formula; space group; case; functional; remark; result; lab value
Al; Fm-3m; +0.5% uniaxial strain along [110]; RPBE; -; "density of electronic states g(E) within roughly 0.2 eV on either side of the Fermi level 0.394 states/eV per atom; Fermi-surface average of vF 14.92 10⁵ m/s; direction-averaged ωp 12.38 eV; directionally averaged resistivity–mean free path product 5.064 10⁻¹⁶ Ω m²; E_strained − E_unstrained 0.192 meV per atom; tension-positive uniaxial stress 0.617 GPa"; unstrained Al (Fm-3m): plasma energy 14.98 eV, product of resistivity and mean free path 7.6 10⁻¹⁶ Ω m² (single crystal, by Fuchs' model, residual resistivity against thickness)
Ti2CuAl; P4/mmm; -; MACE-MPA-0 (machine-learned potential); without LO-TO splitting; maximum zone-center phonon frequency (no LO-TO splitting) 302 cm-1; -
Ga2AlN3; Imm2; -; DFT (PBEsol); -; conduction-band effective mass 0.21 m0; -
Ti2HfCN2; I4mm; -; SevenNet-l3i5 (machine-learned potential); -; "elastic constant C44 136.2 GPa; isotropic Poisson ratio (VRH) 0.257; aggregate compressional wave velocity VP 7.475 km/s; transverse elastic wave velocity in the polycrystal 4.277 km/s; Debye temperature (elastic) 642.6 K"; -
B2 ZrRu; -; at 4 GPa; r2SCAN meta-GGA; -; volume per atom 17.0 Å³ per atom; ZrRu (Pm-3m) at ambient pressure: volume 17.21 Å³/atom (diffraction)
CaAuP; F-43m; -; DFT-LDA; without LO-TO splitting; maximum zone-center phonon frequency (no LO-TO splitting) 241 cm-1; -
TiAgAl2; P-6m2; -; r2SCAN meta-GGA; doubtful; e-ph coupling constant 0.398; -
Pt; Fm-3m; -; DFT (PBEsol); -; "isotropic Poisson ratio (VRH) 0.394; aggregate compressional wave velocity VP 4.190 km/s; transverse elastic wave velocity in the polycrystal 1.752 km/s; Debye temperature (elastic) 239.2 K"; Poisson's ratio 0.39, longitudinal speed of sound 3.96 km/s (polycrystal, 293 K), transverse speed of sound 1.67 km/s (polycrystal, 293 K), Debye temperature 240 K (calorimetric, low-temperature limit)
InBN2; P-4m2; -; SevenNet-0 (machine-learned potential); -; volume per atom 10.3 Å³ per atom; -
PdAuGaSb; P3m1; on the lattice of PdAuSnSb; DFT (PBEsol); -; "mean distance to the closest neighbouring atom 2.717 Å; average Ga-site bond length (6 nearest neighbors) 2.785 Å"; -
Sc3AlN4; Pm-3m; -; DFT (PBEsol); -; "crystal density 4.280 g/cc; mean distance to the closest neighbouring atom 2.194 Å; cell length a 4.389 Å; average bond length from Sc to its 6 closest atoms 2.194 Å; average bond length from Al to its 6 closest atoms 2.194 Å"; -
β-cristobalite silicon dioxide; I-42d; +2% uniaxial strain along [001]; Vashishta (force field); -; volume per atom 14.6 Å³ per atom; unstrained SiO2 (P3121): volume 12.62 Å³/atom (diffraction)
CsCl-type LaIn; Pm-3m; -; PET-OMAD-S (machine-learned potential); -; volume per atom 29.3 Å³ per atom; -
BaZn2P2; I4/mmm; -; PET-OMAD-S (machine-learned potential); -; incompressibility 59 GPa; -
RhAl (rhodium aluminide); P63/mmc; -; PW91; -; density of electronic states g(E) within roughly 0.2 eV on either side of the Fermi level 0.728 states/eV per atom; -
zinc-blende aluminium phosphide; -; +0.8% biaxial strain in the (110) plane; DFT (PBEsol); without LO-TO splitting; maximum zone-center phonon frequency (no LO-TO splitting) 430 cm-1; unstrained AlP (F-43m): zone-centre TO phonon 54.6 meV, or 440 cm⁻¹ (300 K)
BaMg2Sb2; P-3m1; -; HSE06@PBE; -; calculated minimum direct band gap 2.162 eV; -
alpha-Ti; P63/mmc; +3% biaxial strain in the (0001) plane; MEAM (force field); -; "E_strained − E_unstrained 18.36 meV per atom; ⟨σ∥⟩ (tension positive) 5.286 GPa"; -
cubic titanium monocarbide; -; at 12 GPa; DFT (PBE); -; incompressibility 301 GPa; TiC (rock-salt, Fm-3m) at ambient pressure: bulk modulus 242 GPa
Hf4CN3; Pm-3m; -; DFT (PBEsol); -; "isotropic Poisson ratio (VRH) 0.225; aggregate compressional wave velocity VP 6.244 km/s; transverse elastic wave velocity in the polycrystal 3.720 km/s; Debye temperature (elastic) 541.8 K"; -
C54 titanium disilicide; -; -0.75% uniaxial strain along [010]; DFT (PBEsol); -; volume per atom 13.7 Å³ per atom; unstrained TiSi2 (Fddd): volume 14.14 Å³/atom (diffraction)
B2AlN3; P3m1; -; DFT (PBEsol); -; "crystal density 3.401 g/cc; mean distance to the closest neighbouring atom 1.592 Å; cell length a 2.746 Å; unit cell dimension c 6.777 Å; average B-site bond length (4 nearest neighbors) 1.634 Å"; -
ZrMoSi2; R-3m; on the lattice of ZrTaSi2; r2SCAN meta-GGA; -; "directionally averaged resistivity–mean free path product 17.25 10⁻¹⁶ Ω m²; ρ0λ within the basal plane 13.59 10⁻¹⁶ Ω m²; bulk resistivity × MFP, c direction 37.30 10⁻¹⁶ Ω m²; isotropic Poisson ratio (VRH) 0.320; aggregate compressional wave velocity VP 5.797 km/s; transverse elastic wave velocity in the polycrystal 2.980 km/s"; -
wurtzite zinc sulphide; P63mc; +1.6% biaxial strain in the (0001) plane; DFT (PBEsol); -; "E_strained − E_unstrained 4.147 meV per atom; ⟨σ∥⟩ (tension positive) 2.413 GPa"; -